Calculations on the (11-1) surface of Ba2Pd3PtTl2In2 (Pm) with r2SCAN yield a surface energy of 0.8 J/m2.

Calculations on Sn8Co (P-62m, hexagonal) with r²SCAN+rVV10 yield an elongation of the equilibrium shape of 1.49, a flatness of the equilibrium shape of 1, a share of the equilibrium shape on its main form of face of 47 %, a mean surface energy of the equilibrium shape of 0.50 J/m², a formation energy of a 5 nm particle of 0.228 eV per atom and a sphericity of the equilibrium shape of 0.93.

Calculations on ThAsI (Pnma, orthorhombic) with r²SCAN+rVV10 yield a density of 7.24 g/cm³, an energy above competing phases of 173 meV/atom and a cohesive energy of 4.95 eV/atom.

With derived from a search for surface states (r²SCAN), we obtain for Al4Ge3O12 (I222, orthorhombic) (remark: may differ on a face or cut of like energy) a share of the crystal's semilocal gap that the face keeps of 86 %.

Calculations on PN2H (P212121) with r2SCAN yield a shear modulus of 62 GPa and a Young's modulus of 143 GPa.

Calculations on Pd4Pb (I4/m) with r2SCAN yield a density of 12.82 g/cm³, an energy above competing phases of 18 meV/atom, a cohesive energy of 4.08 eV/atom and a states at Fermi level of 0.49 per eV per atom.

With r2SCAN, we obtain for OsRe3ScHo (P63mc, hexagonal) a formation energy of -0.4 eV/atom.

With r2SCAN, we obtain for Ni4CoSb4Te (Cmcm, orthorhombic) a bulk modulus of 111 GPa.

Calculations on Hg15Se2 (P-3m1, trigonal) with r²SCAN+rVV10 yield a volume of 27 Å³/atom.

With r²SCAN+rVV10, without spin-orbit coupling, over all directions, we obtain for GaNaSe2 (Pna21, orthorhombic) a mean electron effective mass of 0.25 m_e.

Calculations on gallium trifluoride (R-3c, rhombohedral) with r²SCAN+rVV10 yield a bulk modulus of 52 GPa. When it is measured, the bulk modulus is 28 GPa (powder, angle-dispersive X-ray diffraction up to 10 GPa).

Calculations on NiYF5 (C2/c, monoclinic) with r²SCAN+U yield a largest atomic moment of 1.75 μB, a magnetisation of 0.00 T and a lead of parallel spins over the best other order of -8 meV per magnetic atom.

With r2SCAN, we obtain for the (301) surface of TiFe4Co4 (I4/mmm) a work function of 4.7 eV.

Calculations on bismuth trioxide (Pbcn, orthorhombic) with r2SCAN yield a bulk modulus of 32 GPa. Experimentally, Bi2O3 (alpha, monoclinic, P21/c) has a bulk modulus of 85.4 GPa (powder, 300 K, high-pressure synchrotron XRD).

With r2SCAN, we obtain for NaCu6Rh9O18 (C2/m) (remark: the magnetic order is undecided) a net magnetic moment of 0.0 μB/atom.

With r²SCAN+rVV10, we obtain for tin(II) sulfide (Ama2, orthorhombic) a net magnetic moment of 0.0 μB/atom.

With r2SCAN, we obtain for CuTa9Zr4C11 (P1, triclinic) (spin-unpolarized) a volume of 12 Å³/atom.

With derived from HSE06, and from the study of self-trapping (r²SCAN+rVV10, with the carrier's self-interaction removed), with any spin-orbit correction, we obtain for Cd2(C4H3O2N2)2(C2O4)·2H2O (P21/c, monoclinic) a theoretical band gap, with any spin-orbit shift, less the depth of the self-trapped hole's level of 3.07 eV.

Calculations on Tl3Ni (P42/mnm, tetragonal) with r2SCAN yield a bulk modulus of 49 GPa.

Calculations on Tl13Sb5O2 (P2/c, monoclinic) with r²SCAN+rVV10 yield a volume of 28 Å³/atom.

Calculations on Heusler SnPd2Sc (Fm-3m, cubic) with r2SCAN yield a bulk modulus of 138 GPa.

With r²SCAN+rVV10, we obtain for RhCo2CuTe6 (P-31m, trigonal) a formation energy of -0.2 eV/atom.

Calculations on Ru9Al7 (Pm-3m) with PBEsol yield a density of 8.61 g/cm³, an energy above competing phases of 40 meV/atom and a states at Fermi level of 0.73 per eV per atom.

With r2SCAN, we obtain for AgLa4NaO8 (Pmna, orthorhombic) a formation energy of -2.9 eV/atom.